{"compound": "MgTaPt2", "space_group": "P4/mmm", "system": "(110) surface, 12.1 Å film", "method": "HSE06", "remark": "doubtful: it includes the strain energy of another functional's geometry", "surface energy [J/m2]": 2.08}
{"compound": "W₃NbCN₃", "space_group": "Cm, monoclinic", "system": "substitutional antimony on the tungsten site (Sb_W) (next to 1 C and 5 N), sublattice concentration 1/9", "method": "HSE06", "density of states within about 0.4 eV of the Fermi level [states/eV per atom]": 0.246}
{"compound": "PtHf₂Se₄Te₂", "space_group": "Cm, monoclinic", "method": "HSE06+D3", "volume [Å³/atom]": 25.7}
{"compound": "Ti3Nb2C4", "space_group": "C2/m", "system": "N substituting for C (next to 1 Nb and 5 Ti), 1 in 12", "method": "r2SCAN+rVV10", "density of states within about 0.4 eV of the Fermi level [states/eV per atom]": 0.346}
{"compound": "Mn₃Ge", "space_group": "Fm-3m, cubic", "method": "HSE06", "density of states within about 0.4 eV of the Fermi level [states/eV per atom]": 0.541, "spin polarisation near the Fermi level [%]": -67.89, "largest spin moment on one atom [μB]": 4.268, "measured": "Mn3Ge (hexagonal, breathing kagome, P63/mmc): ordered moment 2.2 μB (for Mn, 10 K, polarized neutron diffraction)"}
{"compound": "Zr₄Hf₄Sc₃ (110) surface", "space_group": "Immm, orthorhombic", "system": "7.7 Å thick", "method": "r2SCAN+SOC", "work function [eV]": 4.20}
{"compound": "SnCdSc₂O₆", "space_group": "R3, rhombohedral", "system": "substitutional titanium on the scandium site (Ti_Sc) (site 2 of 2), sublattice concentration 1/8", "method": "mBEEF", "net spin moment of the cell [μB]": 0.926, "largest spin moment on one atom [μB]": 0.859}
{"compound": "Cu₃AgCa₂P₄", "space_group": "P-4m2, tetragonal", "system": "substitutional antimony on the phosphorus site (Sb_P) (site 3 of 3), Sb doping level: 12.5%", "method": "r2SCAN", "lattice constant a [Å]": 4.180, "lattice constant c [Å]": 9.949, "mean distance from the doped site to its 5 nearest neighbours [Å]": 2.677, "change in volume per atom [%]": 4.660}
{"compound": "Al₂ScLa", "space_group": "P4/mmm, tetragonal", "method": "LDA", "density of states within about 0.4 eV of the Fermi level [states/eV per atom]": 0.676}
{"compound": "BiIn₂Ni₂", "space_group": "P3m1, trigonal", "system": "neutral nickel self-interstitial (Niᵢ), 30-atom host supercell", "method": "PBEsol", "density of states within about 0.4 eV of the Fermi level [states/eV per atom]": 0.487}
{"compound": "Lu2Cu2SrPbSe6", "space_group": "Amm2", "method": "HISS", "volume [Å³/atom]": 23.7}
{"compound": "Pt₂Fe₂Zr₄SbAs₃", "space_group": "C2, monoclinic", "method": "HSE06", "density [g/cm³]": 9.199, "mean distance to the nearest neighbour [Å]": 2.541, "lattice constant a [Å]": 13.34, "lattice constant b [Å]": 6.051, "lattice constant c [Å]": 6.070, "β of the conventional cell [°]": 116.7}